Task: estimate the DFT-PBE result for the GeSc2Te4 (100) surface [I-4m2] (8.9 Å film).
Answer: ionisation energy 4.8 eV

Task: estimate the DFT-PBEsol result for the C49 ZrSi2 (001) surface (3.7 Å film).
Answer: WF 4.2 eV
Experiment gives ZrSi2 (Cmcm) a work function of 3.9 eV.

Q: What does SevenNet-0 (machine-learned potential) give for a neutral Fe_i center in C16 Zr2Fe (24-atom cell, Fe-rich)?
A: The E_form is 0.5 eV.

Task: estimate the HSE06@PBE result for the (100) surface plane of stishovite (SiO2) [P4_2/mnm] (6.3 Å film).
Answer: ionisation energy 10.1 eV
In experiments on SiO2 (amorphous), the ionisation energy is 9.4 eV.

Q: What does DFT (LDA) give for Ga5P2As3 [Cm]?
A: The calculated widest band gap in the vicinity of the Fermi level is 0.766 eV and the calculated occupied-unoccupied gap is 0.766 eV.
In the lab, GaAs0.6P0.4 (alloy, F-43m) shows a band gap of 1.91 eV (300 K).

Task: estimate the PBE+D3(BJ) result for a nanosheet of BiSbSe3 [R3m] (2 layers).
Answer: energy of cleavage 0.4 J/m^2

Task: estimate the DFT-r2SCAN result for the KF (110) surface [Fm-3m] (9.4 Å film).
Answer: E_vac − E_CBM 0.4 eV

Task: estimate the MACE-MPA-0 (machine-learned potential) result for the Co2NiSi6 (001) surface [Immm] (16.8 Å film).
Answer: surface energy σ 1.5 J/m^2